First-principles data

Q: What does DFT (r2SCAN) give for RbGeCl3 (space group R3m, no. 160)?
A: The volume is 32 Å³ per atom.
When RbGeCl3 (P21/m) is measured, the volume is 30.86 Å³/atom (diffraction).